trigonal hafnium zirconium tantalum sulfide (HfZrTaS₆) in P3m1, on the lattice of HfZrTaSe6
functional: rev-vdW-DF2
electronic DOS in a window of about ±0.2 eV centered on the Fermi energy: 0.323 states/eV per atom

rhombohedral iron zinc lead oxide (FeZnPb₂O₆) in R3, +3% uniaxial strain along [0001]
functional: GGA-PBEsol
electronic DOS in a window of about ±0.2 eV centered on the Fermi energy: 0.269 states/eV per atom
spin polarization near the Fermi level: -22.69 %
maximum local spin moment: 3.620 μ_B

trigonal Mg₂Zr₄CN in P3̄m1
functional: HSE
electronic DOS in a window of about ±0.2 eV centered on the Fermi energy: 0.404 states/eV per atom

cubic intermetallic NbSn in P2₁3
functional: optPBE-vdW
electronic DOS in a window of about ±0.2 eV centered on the Fermi energy: 0.536 states/eV per atom
E − E(I4/mmm): -36.96 meV/atom

orthorhombic HgSnSeTe in Amm2
functional: SCAN
electronic DOS in a window of about ±0.2 eV centered on the Fermi energy: 0.347 states/eV per atom

BaCa2Pb in Cmcm
functional: GGA-PBEsol
electronic DOS in a window of about ±0.2 eV centered on the Fermi energy: 0.606 states/eV per atom
Voigt–Reuss–Hill shear modulus: 11.77 GPa
polycrystalline Young's modulus (Hill): 29.94 GPa
Poisson's ratio (Hill): 0.272
longitudinal wave velocity of the polycrystalline aggregate: 2.882 km/s
transverse acoustic velocity vT in polycrystalline form: 1.613 km/s

Fe7Al in I4/mmm, +3.6% biaxial strain in the (001) plane, other dimensions held
functional: HSE
electronic DOS in a window of about ±0.2 eV centered on the Fermi energy: 0.446 states/eV per atom
spin polarization near the Fermi level: -45.10 %
maximum local spin moment: 2.973 μ_B

orthorhombic ordered Ta₀.₆Nb₀.₄C in Immm, +2.25% biaxial strain in the (010) plane
functional: r²SCAN-L
electronic DOS in a window of about ±0.2 eV centered on the Fermi energy: 0.363 states/eV per atom

trigonal TiNb₃CN₃ in P3m1, -0.8% biaxial strain in the (0001) plane
functional: GGA-PBEsol
electronic DOS in a window of about ±0.2 eV centered on the Fermi energy: 0.411 states/eV per atom
E_strained − E_unstrained: 1.494 meV/atom
mean in-plane stress σ∥ (positive = tensile): -2.853 GPa

monoclinic intermetallic Ag₈Cu in C2/m, +4.5% biaxial strain in the (100) plane
functional: SG4
electronic DOS in a window of about ±0.2 eV centered on the Fermi energy: 0.276 states/eV per atom

cubic rubidium sodium samarium chloride (Rb₂NaSmCl₆) in Fm3̄m, on the lattice of Cs2NaSmCl6
functional: SCAN+rVV10
electronic DOS in a window of about ±0.2 eV centered on the Fermi energy: 0.900 states/eV per atom
spin polarization near the Fermi level: 100 %
maximum local spin moment: 5.065 μ_B

rhombohedral gold vanadium sulfide (AuVS₂) in R3̄m, at 10 GPa
functional: v2-sregTM
electronic DOS in a window of about ±0.2 eV centered on the Fermi energy: 0.433 states/eV per atom
Fermi velocity averaged over the Fermi surface: 3.803 10⁵ m/s

fluorite-type AuIn₂, -1.5% uniaxial strain along [111]
functional: HSE
electronic DOS in a window of about ±0.2 eV centered on the Fermi energy: 0.304 states/eV per atom
Fermi velocity averaged over the Fermi surface: 13.62 10⁵ m/s

tetragonal intermetallic NiMo₅Ir₂ in P4̄m2
functional: DFT-LDA
electronic DOS in a window of about ±0.2 eV centered on the Fermi energy: 1.038 states/eV per atom

tetragonal intermetallic Au₂InSn in P4/mmm, on the lattice of Au2AgSn
functional: AM05+SOC
electronic DOS in a window of about ±0.2 eV centered on the Fermi energy: 0.405 states/eV per atom

TaPt2Pd in Pmmn, -1.6% biaxial strain in the (001) plane
functional: vdW-DF-C09
electronic DOS in a window of about ±0.2 eV centered on the Fermi energy: 0.406 states/eV per atom

antiperovskite Co₄N
functional: WC
electronic DOS in a window of about ±0.2 eV centered on the Fermi energy: 1.341 states/eV per atom
spin polarization near the Fermi level: -79.56 %
maximum local spin moment: 1.907 μ_B
experiment: Co4N (Pm-3m): ordered moment 1.43 μB (film, for Co, 300 K, XMCD)

NiAu2Sn4 in C2/m
functional: GGA-PBEsol
electronic DOS in a window of about ±0.2 eV centered on the Fermi energy: 0.385 states/eV per atom

hexagonal intermetallic Mg₃La₃Pt₂Pd in P6̄2m, -1% biaxial strain in the (0001) plane
functional: GGA-PBEsol
electronic DOS in a window of about ±0.2 eV centered on the Fermi energy: 0.721 states/eV per atom
E_strained − E_unstrained: 1.177 meV/atom
mean in-plane stress σ∥ (positive = tensile): -0.812 GPa

orthorhombic Nb₂FeCoNi₂GaAl in Pmm2
functional: r²SCAN
electronic DOS in a window of about ±0.2 eV centered on the Fermi energy: 0.475 states/eV per atom
spin polarization near the Fermi level: -44.01 %
maximum local spin moment: 1.679 μ_B

tetragonal intermetallic Co₄NiAl₃ in P4mm
functional: r²SCAN
electronic DOS in a window of about ±0.2 eV centered on the Fermi energy: 0.471 states/eV per atom
spin polarization near the Fermi level: -26.63 %
maximum local spin moment: 2.038 μ_B

orthorhombic ordered PdGe₀.₅Si₀.₅ in Pmc2₁
functional: r²SCAN
electronic DOS in a window of about ±0.2 eV centered on the Fermi energy: 0.274 states/eV per atom

FePd5 in R32
functional: LAK
electronic DOS in a window of about ±0.2 eV centered on the Fermi energy: 0.631 states/eV per atom
spin polarization near the Fermi level: -60.11 %
maximum local spin moment: 3.579 μ_B

hexagonal ordered Mg₀.₈₇₅Zn₀.₁₂₅ in P6̄m2, -0.5% uniaxial strain along [1-100]
functional: HSE12s
remark: doubtful
electronic DOS in a window of about ±0.2 eV centered on the Fermi energy: 0.317 states/eV per atom

cubic intermetallic ZrMo₃ in Fm3̄m, on the lattice of TiMo3
functional: SCAN
electronic DOS in a window of about ±0.2 eV centered on the Fermi energy: 0.712 states/eV per atom
Fermi velocity averaged over the Fermi surface: 6.854 10⁵ m/s

cubic intermetallic ZrRh₂Ga in Fm3̄m
functional: DFT-LDA
electronic DOS in a window of about ±0.2 eV centered on the Fermi energy: 0.847 states/eV per atom
Fermi velocity averaged over the Fermi surface: 2.991 10⁵ m/s

AuCuZn4 in C2/m
functional: DFT-LDA
electronic DOS in a window of about ±0.2 eV centered on the Fermi energy: 0.211 states/eV per atom

hexagonal intermetallic LaZnAl in P6₃mc, on the lattice of LaZnIn
functional: rMS-RPBEl
electronic DOS in a window of about ±0.2 eV centered on the Fermi energy: 0.204 states/eV per atom

niccolite (NiAs), +0.75% biaxial strain in the (0001) plane
functional: WC
electronic DOS in a window of about ±0.2 eV centered on the Fermi energy: 0.596 states/eV per atom
Fermi velocity averaged over the Fermi surface: 5.301 10⁵ m/s

orthorhombic intermetallic TaW₃Ir₂ in Cmmm, on the lattice of TaW3Cu2
functional: optPBE-vdW
electronic DOS in a window of about ±0.2 eV centered on the Fermi energy: 0.677 states/eV per atom

tetragonal SmLa₂O₄Cl in P4/mmm
functional: GGA-PBEsol
electronic DOS in a window of about ±0.2 eV centered on the Fermi energy: 0.750 states/eV per atom
spin polarization near the Fermi level: 100 %
maximum local spin moment: 4.978 μ_B

cubic intermetallic Pd₃Al in Pm3̄m
functional: optB88-vdW
electronic DOS in a window of about ±0.2 eV centered on the Fermi energy: 0.792 states/eV per atom
Fermi velocity averaged over the Fermi surface: 3.511 10⁵ m/s